Task: estimate the HSE06+D3(BJ) result for an Au-on-Ni substitution (AuNi) in CdI2-type nickel(IV) oxide (site fraction 1/9).
Answer: calculated max. energy gap near E_F 2.170 eV and calculated energy of the lowest unoccupied state relative to the highest occupied state 0.000 eV

Q: What does hybrid DFT (HSE06) give for a neutral vacancy on the S sublattice (VS) (site 4 of 5) in Zn6S5Se (Pm) (24 atoms/cell)?
A: The calculated max. energy gap near E_F is 2.045 eV and the calculated energy of the lowest unoccupied state relative to the highest occupied state is 2.045 eV.

Task: estimate the hybrid DFT (HSE06) result for a neutral Cs interstitial (Cs_i) in Cs4AuBr3 (Cmmm) (32 atoms/cell).
Answer: calculated max. energy gap near E_F 3.352 eV, calculated energy of the lowest unoccupied state relative to the highest occupied state 0.252 eV, total magnetic moment per cell 1 μ_B and largest local spin magnetic moment μ_spin 0.050 μ_B

Q: What does HISS give for a neutral Sn interstitial (Sn_i) in cesium chlorostannate (Cs2SnCl6) (P-3m1) (27 atoms/cell)?
A: The calculated max. energy gap near E_F is 3.199 eV and the calculated energy of the lowest unoccupied state relative to the highest occupied state is 3.199 eV.
Experimentally, undoped Cs2SnCl6 (vacancy-ordered double perovskite, Fm-3m) has a band gap of 3.9 eV.

Task: estimate the B1WC result for As substituting for N (site 2 of 3) in In2Ga3N5 (I-4m2) (1 in 25).
Answer: calculated max. energy gap near E_F 1.173 eV and calculated energy of the lowest unoccupied state relative to the highest occupied state 1.173 eV
Experimentally, In2Ga3N5 (alloy, P63mc) has a band gap of 2.05 eV (film, optical transmission).

Task: estimate the PBE0-1/3 result for a vanadium-on-Cd substitution (site 4 of 4) in Cd4HgSeTe4 (Cm) (site fraction 1/12) (remark: doubtful).
Answer: calculated max. energy gap near E_F 1.713 eV

Task: estimate the hybrid DFT (HSE06) result for zinc-blende CdSe (F-43m).
Answer: calculated max. energy gap near E_F 1.635 eV and calculated energy of the lowest unoccupied state relative to the highest occupied state 1.635 eV
Experimentally, it has a band gap of 1.7 eV (zincblende, 300 K).

Q: What does hybrid DFT (HSE06) give for a neutral vacancy on the N sublattice (VN) (next to 1 Al and 5 Sc) in YSc4AlN6 (Pm) (24 atoms/cell)?
A: The calculated max. energy gap near E_F is 0.705 eV and the calculated energy of the lowest unoccupied state relative to the highest occupied state is 0.000 eV.

Q: What does r2SCAN+D3(BJ)-ATM give for a neutral Li interstitial in GaAl7P7As (Cm) (32-atom cell)?
A: The calculated max. energy gap near E_F is 1.765 eV and the calculated energy of the lowest unoccupied state relative to the highest occupied state is 0.000 eV.

Task: estimate the r2SCANh result for Zn2PN3 (Cmc21).
Answer: calculated max. energy gap near E_F 3.989 eV and calculated energy of the lowest unoccupied state relative to the highest occupied state 3.989 eV
Experiment gives it a band gap of 4.2 eV (powder, N K-edge X-ray emission and absorption spectroscopy).

Task: estimate the DD-RSH-CAM result for a Pb-on-Sn substitution (PbSn) in SnTiO3 (P-1) (site fraction 1/6).
Answer: calculated max. energy gap near E_F 4.246 eV and calculated energy of the lowest unoccupied state relative to the highest occupied state 4.246 eV
Measurements on undoped SnTiO3 (R-3) find a band gap of 1.82 eV (powder, diffuse reflectance).

Q: What does GW (G0W0@HSE06) give for a Fe-on-Ru substitution (FeRu) in Ca2LaRuO6 (R-3) (site fraction 1/4) (remark: doubtful)?
A: The calculated max. energy gap near E_F is 2.203 eV and the calculated energy of the lowest unoccupied state relative to the highest occupied state is 2.203 eV.

Q: What does r2SCAN+D3(BJ) give for a Pb-on-Al substitution (PbAl) in silver aluminium oxide (AgAlO2) (P63/mmc) (site fraction 1/8)?
A: The calculated max. energy gap near E_F is 0.900 eV and the calculated energy of the lowest unoccupied state relative to the highest occupied state is 0.000 eV.
When undoped AgAlO2 (Pna21) is measured, the band gap is 2.95 eV (powder).

Q: What does DFT (r2SCAN) give for Pb4Hf2Ti2SeO11 (P1) (dopants close together)?
A: The calculated max. energy gap near E_F is 2.120 eV and the calculated energy of the lowest unoccupied state relative to the highest occupied state is 2.120 eV.

Task: estimate the DFT-LDA result for Bi substituting for Sn in ScAgSnS4 (Imma) (1 in 4) (remark: doubtful).
Answer: calculated max. energy gap near E_F 0.285 eV

Task: estimate the OFR2 result for Sr6GeO8 (Fm-3m).
Answer: calculated max. energy gap near E_F 1.637 eV and calculated energy of the lowest unoccupied state relative to the highest occupied state 1.637 eV